Computed values

1. tetragonal ordered Mg0.5Hg0.5S (space group P4/mmm, No. 123): DFT (PBEsol) computed energy band gap 0.00 eV
2. wurtzite cadmium(II) selenide(10-10) slab (space group P63mc, No. 186), 7.4 Å thick: DFT (PBEsol) computed energy band gap 1.32 eV; vs measured: bulk CdSe (hexagonal, P63mc): band gap = 1.7 eV
3. zinc-blende Si0.5Ge0.5: hybrid DFT (HSE06) computed energy band gap 1.13 eV; vs measured: Si0.5Ge0.5 (alloy, amorphous): optical gap = 1.45 eV (film, hydrogenated a-Si,Ge:H, about 50 at.% Ge, glow discharge, Tauc plot)
4. lacunar spinel Mo4GaSe8(001) slab, 10.1 Å thick: DFT (PBEsol) computed energy band gap 0.00 eV
5. trigonal Ni9Al2Ge(0001) slab (space group P-3m1, No. 164), 12.2 Å thick: DFT (r2SCAN) computed energy band gap 0.00 eV
6. monoclinic ordered Cd0.75Hg0.25S (space group Cm, No. 8): PBE0@PBE computed energy band gap 2.36 eV
7. Cs2LiAgCl4 (space group P4mm): GW (G0W0@PBE) computed energy band gap 4.68 eV
8. zinc-blende aluminium antimonide(110) slab, 11.0 Å thick: HSE06@PBE computed energy band gap 1.15 eV; vs measured: bulk AlSb (F-43m): band gap = 1.58 eV (indirect)
9. rhombohedral ordered Si2.5Ge0.5N4 (space group R-3m, No. 166): DFT (PBEsol) computed energy band gap 2.37 eV
10. trigonal CdSiS3 (space group P3m1, No. 156), two-dimensional (2D) nanosheet, 1L: r²SCAN+D3(BJ) computed energy band gap 0.00 eV
11. hieratite (KSF), (110) surface, 11.5 Å thick: PBE0@PBE computed energy band gap 9.76 eV; vs measured: bulk K2SiF6 (Fm-3m): optical gap = 9.6 eV (powder, 7.3 K, exciton peak in synchrotron VUV luminescence excitation spectrum)
12. 2H-stannic sulfide: HSE06@PBE computed energy band gap 2.04 eV; vs measured: band gap = 2.3 eV (hexagonal)
13. zinc-blende aluminum monophosphide(110) slab (space group F-43m, No. 216), 3.9 Å thick: HSE06@PBE computed energy band gap 3.05 eV; vs measured: bulk AlP (F-43m): band gap = 2.45 eV (300 K, indirect absorption edge)
14. Ga2Al2AsP3 (space group Fmm2): GW (G0W0@PBE) computed energy band gap 1.95 eV
15. trigonal ordered Sn0.25Si0.75 (space group P3, No. 143): DFT (r2SCAN) computed energy band gap 0.50 eV
16. ilmenite-type sodium metaniobate(10-11) slab, 17.7 Å thick: HSE06@PBE computed energy band gap 5.82 eV; vs measured: bulk NaNbO3 (Pbcm): band gap = 3.28 eV (approximate)
17. Sc2BiO4Br, thin (101)-oriented layer, thickness t ≈ 7 Å (ordered-cell indices), S substitution at the outermost O sites: HSEsol computed energy band gap 3.90 eV
18. tetragonal sodium orthothiostannate (Na4SnS4) (space group P-421c, No. 114), (001) surface, 10.5 Å thick: HSE06@PBE computed energy band gap 3.03 eV; vs measured: bulk Na4SnS4 (tetragonal, second modification): band gap = 3.25 eV
19. cubic elemental chromium (Cr) (space group Im-3m, No. 229), (110) surface, 8.0 Å thick: DFT (PBEsol) (remark: doubtful) computed energy band gap 0.00 eV; vs measured: bulk Cr (bcc, Im-3m): band gap = 0 eV (a metal, no gap)
20. trigonal GeSSe (space group P3m1, No. 156), two-dimensional (2D) nanosheet, 4 monolayers: PBEsol0 (remark: doubtful: the step to a band edge, which was taken from another method's bands, may not hold here) computed energy band gap 0.66 eV
21. MgAl2, (0001) film, about 7 Å thick ({111} on the underlying cubic axes), with Cd for the outermost Al: LDA+SOC computed energy band gap 0.00 eV
22. hexagonal Zr2AlN (space group P63/mmc, No. 194): DFT (PBEsol) computed energy band gap 0.00 eV
23. α-platinic oxide (space group P-3m1, No. 164), two-dimensional (2D) nanosheet, 1L: DFT (LDA) computed energy band gap 1.71 eV; vs measured: PtO2 (P-3m1): band gap = 1.8 eV (nanostructure, quoted from Jin et al.)
24. trigonal Ge3Si2C3(11-20) slab (space group P3m1, No. 156), 6.6 Å thick: PW91 computed energy band gap 0.00 eV
25. Sb2SSeTe (space group R3m), sheet, 3 layers: PBE+D3(BJ) computed energy band gap 0.23 eV
26. SrAu2O4 (space group I41/a): DFT (PBEsol) computed energy band gap 1.63 eV
27. monoclinic IrPt2NiSi4 (space group Pm, No. 6): PW91 computed energy band gap 0.00 eV
28. AlB2-type lutetium diboride(11-20) slab, 9.6 Å thick: DFT (r2SCAN) computed energy band gap 0.00 eV
29. orthorhombic CdBiS2Cl(001) slab (space group Pnma, No. 62), 6.3 Å thick: HSE06@PBE computed energy band gap 2.07 eV
30. BiSb3Te3Se3, sheet: hybrid DFT (HSE06) computed energy band gap 0.62 eV
31. tetragonal AlSnN2Br (space group I-4m2, No. 119): HSE03 computed energy band gap 1.36 eV
32. B2 PtAl(110) slab, 6.6 Å thick: WC computed energy band gap 0.00 eV; vs measured: bulk PtAl (cubic chiral B20 (FeSi type), P213): band gap = 0 eV (metallic, no gap)